α′-NaV2O5: calculated and measured properties

Static dielectric constant. Calculations give 11.4 with revPBE, 11.9 with revPBE+D3, 11.9 with PBE+D3, 13.2 with r2SCAN, with PBEsol+U's ε∞, 13.3 with r2SCAN+D4, with PBEsol+U's ε∞, 13.4 with r2SCAN+rVV10, with PBEsol+U's ε∞, 11.4 with RPBE, 12.3 with GGA-PBEsol, 13.4 with r2SCAN+D3, with PBEsol+U's ε∞, 11.5 with GGA-PBE and 11.8 with BLYP. Measurements give 7.5 (single crystal, along c, far-infrared interference fringes at 1.2 THz) and 15 (single crystal, along b, far-infrared interference fringes at 1.2 THz).

Band gap. Calculations give 0.35 eV with GGA-PBE, 0.89 eV with r2SCAN+D3, 0.54 eV with r²SCAN, 1.58 eV with HSEsol, 0.91 eV with r2SCAN+U, 0.66 eV with GGA-PBEsol, 0.83 eV with PBE+U, 0.00 eV with DFT-LDA, 1.61 eV with HSE06+D3, 0.71 eV with RPBE, 1.92 eV with PBE0, 1.54 eV with HSE, 0.55 eV with LAK and 0.79 eV with revPBE+D3. In the lab it is 0.9 eV (optical gap, single crystal, 300 K, ellipsometry).

Volume. Calculations give 11.61 Å³/atom with HSE06+D3, 12.14 Å³/atom with PBE+D3, 11.9 Å³/atom with r2SCAN+D4, 13.45 Å³/atom with MACE-MPA-0 (machine-learned potential), 11.75 Å³/atom with r2SCAN+rVV10, 13.02 Å³/atom with GGA-PBE, 11.77 Å³/atom with r2SCAN+D3, 12.23 Å³/atom with GGA-PBEsol, 12.13 Å³/atom with r²SCAN, 12.53 Å³/atom with PBE0, 13.21 Å³/atom with PET-OMat-S (machine-learned potential), 11.18 Å³/atom with DFT-LDA, 11.97 Å³/atom with HSEsol and 12.55 Å³/atom with HSE. Experiment gives 12.25 Å³/atom (295 K, diffraction).

Electronic dielectric constant. Calculations give 6.3 with RPBE, 6.12 with r2SCAN+U shifted to the HSE06 gap, 7.39 with revPBE+D3, 6.86 with GGA-PBE, 6.36 with revPBE, 7.97 with GGA-PBEsol, 6.13 with r2SCAN+U with independent particles and HSE06's gap, on the r2SCAN+U structure, 6.78 with BLYP, 7.53 with r2SCAN+U with independent particles and r2SCAN+U's gap, on the r2SCAN+U structure, 7.47 with PBE+D3, 19.3 with HSE and 5.76 with r2SCAN+U with independent particles and G0W0's gap, on the r2SCAN+U structure. In the lab it is 3.9 (single crystal, along c, 300 K, oscillator fit to infrared reflectivity).